Computed values

With r2SCAN, we obtain for SrAg2Al5 (space group Immm) an elastic stiffness C11 of 136 GPa, an elastic stiffness C12 of 46.5 GPa, an elastic stiffness C13 of 33.4 GPa, an elastic stiffness C22 of 146 GPa, an elastic stiffness C23 of 50.8 GPa and an elastic stiffness C33 of 145 GPa. Calculations on Zn2Ni3O8 (space group C2/m) with r²SCAN+U yield a compression modulus of 172 GPa. Calculations on Ca2MgPt2In3 (space group Cm) with r2SCAN yield a 400–700 nm absorption cross section per volume of a sphere in water in the small-particle limit of 19 μm²/μm³ and a 700–1350 nm absorption cross section per volume of a sphere in water in the small-particle limit of 5.9 μm²/μm³. Calculations on Ag5 Ni2 Y4 (space group No. 10) with r2SCAN yield an ε_2 at 3 eV excluding the intraband (Drude) term of 8.7 and an ε_2 at 5 eV excluding the intraband (Drude) term of 4.8. Calculations on Cu3 Li1 Mn1 Te4 (space group No. 215) with r2SCAN yield a Cu atomic magnetic moment μ(Cu) of -0.13 μB, a Mn atomic magnetic moment μ(Mn) of 3.86 μB and a Te atomic magnetic moment μ(Te) of -0.09 μB. Calculations on Au1 Mn1 Sb2 (space group No. 6) with r2SCAN (remark: metallic, and in good metals electrons carry most of the heat) yield a bulk-to-shear modulus ratio of 3.02, a longitudinal sound velocity of 3.33 km/s, a shear sound velocity of 1.59 km/s, a mean acoustic wave velocity of 1.79 km/s, a θ_D of 190 K and a κ_L,min of 0.46 W/m·K. With r2SCAN, we obtain for Ag2 F5 Pd1 (space group No. 15) a conduction-band effective mass of 7.40 m_e. Calculations on NaAcRuH6 (space group P3m1) with r²SCAN shifted to the HSE06 gap yield a theoretical absorption onset relative to the band gap of 0.51 eV, an absorption threshold for vertical transitions at α = 10 μm⁻¹ of 3.71 eV, an α at 589 nm (direct transitions only) of 0.00 per μm and a η_max of an ideal 0.5 μm thick solar cell (direct transitions only) of 4.1 %. With r2SCAN, we obtain for Na3Pd3In2 (space group P-62m) an atomic volume of 20 Å^3/atom. Calculations on C8H8Cl4N4Pt (space group No. 64) with r²SCAN+rVV10 shifted to the HSE06 gap yield an index of refraction along a at a wavelength of 589 nm of 1.87, a refractive index along the b axis at 589 nm of 2.09 and a RI at 589 nm (along c) of 2.06. Measurements on FePt (P4/mmm) find an ordered moment of 2.8 μB (for Fe). Calculations on FePt (iron platinum) (space group No. 141) with r2SCAN yield a Fe atomic magnetic moment μ(Fe) of 3.28 μB and a Pt atomic magnetic moment μ(Pt) of 0.46 μB. With r2SCAN, we obtain for La1 Mg1 Si2 (space group No. 141) an ε_2 at 0.5 eV excluding the intraband (Drude) term of 40, an ε_2 at 0.75 eV excluding the intraband (Drude) term of 32, an ε_2 at 1 eV excluding the intraband (Drude) term of 28, an ε_2 at 1.25 eV excluding the intraband (Drude) term of 24, an ε_2 at 1.5 eV excluding the intraband (Drude) term of 21 and an ε_2 at 2 eV excluding the intraband (Drude) term of 20. With r²SCAN+rVV10, we obtain for C10H10N4 (space group No. 18) a conduction-band effective mass of 7.00 m_e. With r2SCAN, we obtain for Pd4Al3Si (space group R3) an atomic volume of 14 Å^3/atom. With r2SCAN, we obtain for Ag2 C1 La8 Ru1 (space group No. 2) a N(E_F) of 0.88 per eV per atom. With r²SCAN+rVV10 shifted to the HSE06 gap, we obtain for C32H32N2O4Zn (space group No. 5) an absorption threshold for vertical transitions at α = 1 μm⁻¹ of 2.97 eV, a theoretical absorption onset relative to the band gap of 0.06 eV, an absorption threshold for vertical transitions at α = 10 μm⁻¹ of 2.98 eV, an α at 589 nm (direct transitions only) of 0.00 per μm and a η_max of an ideal 0.5 μm thick solar cell (direct transitions only) of 3.4 %.